DFT results

Measurements on K3Sb (phase not stated) find an ionisation energy of 2.6 eV (film, effective photoemission threshold of photocathode).
Q: What does PBEsol give for a (0001)-oriented surface of hexagonal K3Sb (16.0 Å thick film)?
A: The ionization potential (IP) is 2.38 eV.

Task: estimate the vdW-DF-cx result for the (001) surface of rock-salt ScP in Fm-3m (10.5 Å film).
Answer: density of states N(E) averaged over approximately E_F ± 0.2 eV 0.129 states/eV per atom

Task: estimate the PBEsol result for a (11-20)-oriented surface of Cd2PI in P3m1, trigonal (8.7 Å thick film).
Answer: ionization potential (IP) 5.30 eV

Q: What does HSE06@PBE give for a (11-20)-oriented surface of Ca2SeTe in R3m, rhombohedral (9.5 Å thick film)?
A: The calculated band gap is 3.20 eV.

Q: What does PBE give for Cu2InGaO4 in P-3m1, trigonal?
A: The arithmetic mean of the Voigt and Reuss shear moduli is 41.74 GPa, the VRH Young's modulus is 113.1 GPa, the C11 is 170.6 GPa, the C12 is 78.71 GPa, the C13 is 95.55 GPa and the C33 is 368.8 GPa.

Measurements on Cs2AgBiBr6 (Fm-3m) find a band gap of 1.79 eV (single crystal, 300 K, diffuse reflectance).
Q: What does HSE06@PBE give for cubic Cs2AgBiBr6?
A: The calculated band gap is 2.05 eV.

Q: What does PET-OMat-S (machine-learned potential) give for a (010)-oriented surface of FeNiB2 in Amm2, orthorhombic (5.7 Å thick film)?
A: The surface energy per unit area is 2.83 J m⁻².

Task: estimate the HSE06@PBE result for a (100)-oriented surface of InAl2PAs2 in I-4m2, tetragonal (4.1 Å thick film).
Answer: calculated direct band gap 2.405 eV

Q: What does PBEsol give for Cd6Te5Se in P31m, trigonal?
A: The effective mass of electrons is 0.04 m0.

Q: What does LDA give for neutral hydrogen in an interstitial position (H_i) in Nb2SSe3 in P-6m2, hexagonal (36-site supercell, all Δμ = 0 relative to the elemental phases) (remark: doubtful: it includes the strain energy of another functional's geometry)?
A: The formation energy E_f is -0.97 eV.

Task: estimate the PBEsol result for the (100) surface of TiIrO4 in Cmmm (6.4 Å film).
Answer: surface energy per unit area 1.29 J m⁻²

In experiments on YTaO4 (P2/c), the volume is 12.25 Å³/atom (diffraction).
Q: What does PBE give for M'-YTaO4?
A: The mean atomic volume is 12.6 A^3/atom.

Task: estimate the PET-OMAD-S (machine-learned potential) result for CdZnS2 in P3m1, trigonal.
Answer: enthalpy of formation -0.70 eV per atom

Task: estimate the PBE result for the (11-20) surface of ZnSiN2 in R3m (9.2 Å film).
Answer: calculated band gap 1.19 eV

Task: estimate the PBEsol result for a neutral As vacancy (site 1 of 4) in GaAlAs2 in Cm (under -0.8% of biaxial strain in the (100) plane ({0001} on the underlying hexagonal axes), 32-atom cell) (remark: doubtful).
Answer: net spin magnetisation per cell 0.104 μ_B and largest atomic spin magnetic moment 0.009 μ_B

Task: estimate the PBEsol result for a neutral vacancy on the gallium sublattice (V_Ga) (site 6 of 7) in InGa7As8 in P1, triclinic (32-site supercell, all Δμ = 0 relative to the elemental phases).
Answer: formation energy E_f 3.00 eV